Computed values

With SCAN, we obtain for half-Heusler YbPdBi a near-Fermi-level density of states (DOS, window half-width ≈ 0.2 eV) of 0.727 states/eV per atom and an average Fermi velocity of 4.526 10⁵ m/s. With DFT-PBEsol, we obtain for wurtzite AlAs (-3.6% uniaxial strain along [11-20]) (remark: without LO-TO splitting) a highest phonon wavenumber at q = 0 (without LO–TO splitting) of 368 cm⁻¹. Experimentally, unstrained AlAs (zinc blende, F-43m) has a highest zone-centre phonon of 363 cm⁻¹ (Raman).